Calculated properties

According to PW91, LuCdGe (P63mc, no. 186) has a density of states within about 0.2 eV of the Fermi level of 0.355 states/eV per atom. In experiments on unstrained BN (F-43m), the volume is 5.91 Å³/atom (diffraction). At the rVV10 level, BN (Fmm2, no. 42) (+2.4% uniaxial strain along [100]) shows a volume of 9.3 Å³ per atom. At the GGA-PBEsol level, NbW2 (P-3m1) shows an energy of formation of 0.39 eV per atom. At the r²SCAN level, Fe2RhCo (P4/mmm, no. 123) shows a density of states within about 0.2 eV of the Fermi level of 0.467 states/eV per atom, a mean Fermi velocity of 4.231 10⁵ m/s, a spin polarisation near the Fermi level of -48.59 % and a largest spin moment on one atom of 3.336 μB. According to rigid-ion Morse (force field), BaAl2ZrO6 (P21/m, no. 11) has a lowest optical phonon at the zone centre (negative if imaginary) of -175.7 cm⁻¹. According to GGA-PBEsol, EuScMn4P4 (P2/m, no. 10) (+0.8% uniaxial strain along [010]) has a net moment of 1.41 μB per atom. At the r²SCAN level, ordered PbS0.9Se0.1 (C2/m, no. 12) (remark: doubtful) shows a mean electron mass of 0.17 electron masses. Measurements on MgZnO2 (alloy, P63mc) find a band gap of 4.5 eV (film). According to r²SCAN, MgZnO2 (P3m1) has a calculated band gap of 2.33 eV. According to DFT-LDA, GeSc2TeS3 (Imm2) (+2.4% biaxial strain in the (001) plane) has an energy relative to the unstrained cell of 11.32 meV/atom and a mean in-plane stress, positive in tension of 3.638 GPa. At the GGA-PBE level, TiGeO4 (Cmmm, no. 65) shows a volume of 10.4 Å³ per atom. At the GGA-PBEsol level, antiperovskite Ca3SnO (Pm-3m) shows a lowest optical phonon at the zone centre (negative if imaginary) of 115.6 cm⁻¹. According to r²SCAN+rVV10, Sn4Ge7Si (P3m1, no. 156) (+1.6% biaxial strain in the (0001) plane, other dimensions held) has a density of states within about 0.4 eV of the Fermi level of 0.106 states/eV per atom.